[PBE+D3(BJ)] NaAlSi (sodium aluminum silicide) (space group P4/nmm, tetragonal): cell volume per atom = 19.9 Å^3/atom; vs observed: volume = 21.03 Å³/atom (diffraction)